Ti2IrPtSi4 [Pm] by DFT-PBEsol → lattice constant a 4.646 Å, lattice parameter b 3.810 Å, length of lattice vector c 6.410 Å, crystal density 8.714 g/cm³, ⟨dNN⟩ 2.393 Å, conventional unit cell angle β 91.03 degrees
Er3Cr7BC [P6_3/mmc] by DFT-PBE → lattice constant a 5.178 Å, length of lattice vector c 14.51 Å
HfZr2Ni3 [Amm2], +3.6% uniaxial strain along [100] by DFT-PBE → lattice constant a 12.65 Å, lattice parameter b 3.235 Å, length of lattice vector c 9.808 Å, crystal density 8.885 g/cm³, ⟨dNN⟩ 2.684 Å, shortest Zr–neighbor distance in the first coordination shell 2.706 Å
Al2Cu [C2/m], +0.5% biaxial strain in the (001) plane by DFT-r2SCAN → lattice constant a 13.88 Å, lattice parameter b 2.785 Å, length of lattice vector c 4.620 Å, crystal density 4.583 g/cm³, ⟨dNN⟩ 2.615 Å, shortest Al–neighbor distance in the first coordination shell 2.603 Å [experiment: unstrained Al2Cu (θ, tetragonal, I4/mcm): density = 4.34 g/cm³]
ordered W0.75Mo0.25Se2 [Pmm2], +1.2% uniaxial strain along [010] by PBE+D3(BJ) → lattice constant a 3.277 Å, lattice parameter b 12.93 Å, length of lattice vector c 5.676 Å, crystal density 8.834 g/cm³, ⟨dNN⟩ 2.533 Å, shortest W–neighbor distance in the first coordination shell 2.529 Å
Al2InGaO6 [P-3m1], +2.25% uniaxial strain along [0001] by DFT (LDA) → lattice constant a 3.122 Å, length of lattice vector c 12.00 Å, crystal density 5.486 g/cm³, ⟨dNN⟩ 1.912 Å, shortest Ga–neighbor distance in the first coordination shell 2.050 Å, longest Ga bond length in the first coordination shell 2.050 Å
AlSc2Ga3N6 [P3m1], -1% uniaxial strain along [0001] by DFT-PBEsol → lattice constant a 3.051 Å, length of lattice vector c 14.55 Å, crystal density 5.806 g/cm³, ⟨dNN⟩ 2.120 Å, shortest Ga–neighbor distance in the first coordination shell 2.113 Å, longest Ga bond length in the first coordination shell 2.149 Å
MoW3S2Se6, sheet by DFT-PBEsol → lattice constant a 6.479 Å, lattice parameter b 11.21 Å, ⟨dNN⟩ 2.458 Å, thickness between the outermost atoms 3.395 Å, shortest S–neighbor distance in the first coordination shell 2.396 Å, longest S bond length in the first coordination shell 2.404 Å
Ni2Cu5 [C2/m], -1% biaxial strain in the (001) plane by DFT-PBE → lattice constant a 7.928 Å, lattice parameter b 3.573 Å, length of lattice vector c 5.771 Å, crystal density 8.941 g/cm³, ⟨dNN⟩ 2.513 Å, shortest Ni–neighbor distance in the first coordination shell 2.511 Å
Sb10Te3 [R-3m] by PBE+D3(BJ) → lattice constant a 4.315 Å, length of lattice vector c 73.53 Å, crystal density 6.724 g/cm³, ⟨dNN⟩ 2.974 Å [experiment: a = 4.289, c = 75.51 Å (293 K, diffraction)]
Au4NF [P-43m], at 2.5 GPa by DFT-PBEsol → lattice constant a 4.768 Å, crystal density 12.57 g/cm³, longest Au bond length in the first coordination shell 2.156 Å, dilatation ΔV/V -2.551 %
Ga3PAs2 [Imm2] by DFT-PBEsol → lattice constant a 3.950 Å, lattice parameter b 11.85 Å, length of lattice vector c 5.582 Å, crystal density 4.960 g/cm³, ⟨dNN⟩ 2.388 Å